With optPBE-vdW, we obtain for cabriite (Pd₂CuSn) (under 4 GPa) a volume of 15.7 Å^3/atom. Calculations on cubic Cs (space group Im-3m) with r²SCAN yield a volume of 123.3 Å^3/atom. As measured, it has a volume of 111.66 Å³/atom (78 K, diffraction). With r²SCAN, we obtain for ZnInGaSe3Te (space group P1) (P1 order with 100% unlike pairs) a volume of 27.8 Å^3/atom. Calculations on orthorhombic GaAlSe₃ (space group Cmc2₁) (+2.4% (010) biaxial strain) with r2SCAN+D3(BJ) yield a volume of 23.5 Å^3/atom. With r2SCAN+D3(BJ), we obtain for WMo2Se4Te2 (space group P3m1) (+3.6% uniaxial strain along [11-20]) a volume of 23.2 Å^3/atom. With GGA-PBEsol, we obtain for cubic Nb₆AlPb (space group Pm-3) a volume of 17.9 Å^3/atom. With PET-OMat-S (machine-learned potential), we obtain for monoclinic Cu₂SiSe₃ (space group Cc) (+1.5% (100) biaxial strain) a volume of 21.7 Å^3/atom. With r2SCAN-L, we obtain for TiV2C2 (space group Immm) a volume of 11.1 Å^3/atom. With GGA-PBEsol, we obtain for orthorhombic Sr₂TaNO₃ (space group Immm) (under 4 GPa) a volume of 14.2 Å^3/atom. Calculations on trigonal Cs₃RbNa₂BiAs (space group P3m1) with GGA-PBEsol yield a volume of 41.5 Å^3/atom. Calculations on orthorhombic K₃NbO₂SeS (space group Cmm2) with HSE06 yield a volume of 29.1 Å^3/atom. With bond-order (force field), we obtain for hexagonal ZnTe (space group P6₃mc) (+2% (0001) biaxial strain) a volume of 28.0 Å^3/atom. Experiment gives unstrained ZnTe (F-43m) a volume of 28.22 Å³/atom (diffraction). With SevenNet-l3i5 (machine-learned potential), we obtain for monoclinic PtNiSi₂ (space group Pm) (+1.6% (001) biaxial strain) a volume of 13.8 Å^3/atom. With GGA-PBEsol, we obtain for tetragonal CaScSb₂ (space group I4/mmm) a volume of 27.0 Å^3/atom. Calculations on trigonal Hf₂O (space group P-3m1) with mBEEF yield a volume of 14.9 Å^3/atom. Calculations on InGaF6 (space group R-3) with GGA-PBEsol yield a volume of 13.2 Å^3/atom.